Calculated properties

[GGA-PBEsol] monoclinic Ga2Al2PAs3 (Cm, no. 8) (remark: without LO-TO splitting): top zone-centre optical mode = 406 cm^-1
[vdW-DF-cx] LiMgPdSn-type VFeCoSi: average DOS within approximately ±0.2 eV of the Fermi level = 0.566 states/eV per atom, mean magnitude of the group velocity on the Fermi surface = 1.870 10⁵ m/s, degree of spin polarisation around EF = 84.27 %, max. atomic spin moment ms = 1.043 μB
[MS2] trigonal ScIn2N3 (P-3m1, no. 164): orientationally averaged effective hole mass (harmonic average) = 0.413 m_e
[HISS] orthorhombic NbWB2 (Pmc2_1, no. 26): computed band gap Eg = 0.00 eV
[HSE12] tetragonal LaCoNiP2 (I-4m2, no. 119), biaxial ε∥ = -1%, (001) plane (remark: doubtful: it relaxed to a cell whose proportions differ from the given one's by over 8%): average DOS within approximately ±0.2 eV of the Fermi level = 0.285 states/eV per atom, degree of spin polarisation around EF = 1.75 %, max. atomic spin moment ms = 1.841 μB, E_strained − E_unstrained = 1.891 meV atom⁻¹, mean in-plane stress σ∥ (positive = tensile) = -1.873 GPa
[GGA-PBEsol] orthorhombic Rb2InGaH4 (Amm2, no. 38), in the unit cell of K2InGaH4 (remark: without LO-TO splitting): top zone-centre optical mode = 1623 cm^-1
[r²SCAN] rhombohedral SrCO3 (R3m, no. 160) (remark: without LO-TO splitting): top zone-centre optical mode = 1437 cm^-1; vs measured: SrCO3 (Pnma): highest zone-centre phonon 1546 cm⁻¹ (298 K, Raman spectroscopy)
[DFT-LDA] monoclinic Zr2TaCN (C2, no. 5): E_f = -1.18 eV atom⁻¹
[SevenNet-l3i5 (machine-learned potential)] hexagonal LaAu2Zn3 (P6/mmm, no. 191): lowest zone-centre optic mode frequency (negative when imaginary) = 52.38 cm^-1
[HSE] rhombohedral Sc2SbAsO6 (R3m, no. 160): volume per atom = 14.7 Å3/atom
[GGA-PBEsol] CsRbS2 (Imm2): ε(0) = 5.5
[HSE] cubic Co3Si (Pm-3m, no. 221): total magnetic moment per atom = 1.29 μB/atom
[MACE-MPA-0 (machine-learned potential)] TaVMn4Ga2 (I4/mmm): volume per atom = 13.2 Å3/atom
[r²SCAN+SOC] orthorhombic Zr3NbCN3 (Amm2, no. 38): volume per atom = 12.0 Å3/atom
[r²SCAN] tetragonal Y2NiZnC (P4/mmm, no. 123): density = 5.757 g cm⁻³, average nearest-neighbour interatomic distance = 2.344 Å, a-axis lattice constant = 4.980 Å, c = 3.650 Å, average distance from the Zn site to its 8 nearest neighbors = 3.087 Å
[PET-OMAD-S (machine-learned potential)] orthorhombic Si3CSn2 (Imm2, no. 44), biaxial ε∥ = -1.5%, (100) plane (remark: without LO-TO splitting): top zone-centre optical mode = 550 cm^-1
[GGA-PBEsol] NbN (I41md), +1.2% biaxial strain in the (001) plane (remark: without LO-TO splitting): top zone-centre optical mode = 580 cm^-1
[r²SCAN+D3(BJ)] orthorhombic LaIBr2 (Cmc2_1, no. 36), under uniaxial strain of -1% in the [100] direction: lowest zone-centre optic mode frequency (negative when imaginary) = 47.61 cm^-1
[PET-OMat-S (machine-learned potential)] trigonal Mn3HgSe2Te2 (P3m1, no. 156) (remark: not the ground state): E_f = -0.21 eV atom⁻¹
[HSE06+D3] rhombohedral HfSe2 (R-3m, no. 166), biaxial ε∥ = -3%, (0001) plane: volume per atom = 24.9 Å3/atom
[r²SCAN] MgLaCuGa2 (I-4m2): room-temperature resistivity = 20.6 micro-ohm cm
[PET-OMAD-S (machine-learned potential)] trigonal AgAlS2 (P3m1, no. 156), biaxial ε∥ = -0.5%, (10-10) plane: volume per atom = 17.8 Å3/atom; vs measured: unstrained AgAlS2 (P3m1): volume 18.14 Å³/atom (diffraction)
[optPBE-vdW] monoclinic FeCoSi2 (C2/m, no. 12): average DOS within approximately ±0.4 eV of the Fermi level = 0.549 states/eV per atom, degree of spin polarisation around EF = 40.50 %, max. atomic spin moment ms = 0.602 μB
[r²SCAN+rVV10] hexagonal ScInSe2 (P6_3/mmc, no. 194), biaxial ε∥ = +1%, (0001) plane: E_strained − E_unstrained = 1.459 meV atom⁻¹, mean in-plane stress σ∥ (positive = tensile) = 0.919 GPa